* Pb2ZrHfO6 (P4/mmm): SevenNet-0 (machine-learned potential) volume 15 Å^3/atom
* half-Heusler NiSbSc (No. 216): DFT-LDA (remark: doubtful: the gap is so narrow that the bands may be inverted) harmonic mean of the directional hole effective masses 0.340 m_0
* AlB2InSb4 (No. 115), +1% biaxial strain in the (110) plane: DFT (PBE) volume 25 Å^3/atom
* rock-salt TaC (Fm-3m), -1% uniaxial strain along [111]: rev-vdW-DF2 volume 11 Å^3/atom [expt.: unstrained TaC (Fm-3m): volume 11.04 Å³/atom (diffraction)]
* HfNbSe2Te2 (No. 187), at 3 GPa: PBE+D3(BJ) calculated electronic band gap 0.0 eV
* TiMoRu2 (P4/mmm): PBE+SOC calculated electronic band gap 0.0 eV
* Cd4Mg3Te8Zn (No. 119), at 1.5 GPa: DFT (PBEsol) volume 32 Å^3/atom
* BTO (BaTiO3) (No. 20): DFT (PBEsol) longest Ba bond length in the first coordination shell 3.017 Å
* ferroelectric lithium niobate, started as Cc: vdW-DF-cx ΔE relative to R-3 -17.10 meV/atom
* InGaAl2P4 (P-4m2): PET-OMat-S (machine-learned potential) volume 22 Å^3/atom
* CuAu-ordered AlGaN2, -3% uniaxial strain along [001]: GW (G₀W₀@PBE) calculated smallest direct gap 4.181 eV
* Co7Pd6Pt (No. 123): DFT (PBE) net magnetic moment μ 1.1 μB/atom
* CdMgSSe (No. 25): DFT (PBEsol) calculated smallest direct gap 1.583 eV
* δ′-NbN (P63/mmc), +1% uniaxial strain along [0001]: PET-OMAD-S (machine-learned potential) (remark: without LO-TO splitting) highest optical phonon frequency at Γ 649 1/cm
* HfPtS2Se2 (No. 12): PBE+D3(BJ) volume 21 Å^3/atom
* Cd2O7Zn5 (No. 160): MACE-MPA-0 (machine-learned potential) Voigt–Reuss–Hill shear modulus 31.25 GPa, E_VRH 85.72 GPa, C11 162.9 GPa, C12 82.28 GPa, C13 79.34 GPa, C33 198.3 GPa
* GeSbScSe5Sn (No. 156), -2% biaxial strain in the (0001) plane: r²SCAN0 (remark: doubtful: it includes the strain energy of another functional's geometry) energy difference ΔE with respect to the unstrained lattice -3.563 meV/atom
* tetragonal rutile tin dioxide, -3% uniaxial strain along [001]: SevenNet-0 (machine-learned potential) energy difference ΔE with respect to the unstrained lattice 9.061 meV/atom, σ (uniaxial, tension positive) -7.708 GPa
* NbW (R-3m): DFT (PBEsol) electronic density of states near the Fermi level (within about 0.2 eV) 1.135 states/eV per atom, ΔE relative to Cmmm 482.2 meV/atom
* Mo2SeTe7W2 (No. 6): optB88-vdW volume 27 Å^3/atom
* YTaO4 (C2/c): DFT (PBE) (remark: doubtful: it includes the strain energy of another functional's geometry) relative energy vs. Pmn21 ordering 54.30 meV/atom
* TaW3S7Se (P3m1): optB86b-vdW (remark: doubtful: it includes the strain energy of another functional's geometry) ΔH_f -1.0 eV per atom
* CZTSe (Cu2ZnSnSe4) (No. 121), +1.5% biaxial strain in the (100) plane, other dimensions held: PET-OMat-S+D3(BJ) (machine-learned potential) energy difference ΔE with respect to the unstrained lattice 4.196 meV/atom, average of the two in-plane principal stresses (tension taken as positive) 1.902 GPa
* Co3Pb2S2 (R-3m): AM05 ΔH_f -0.2 eV per atom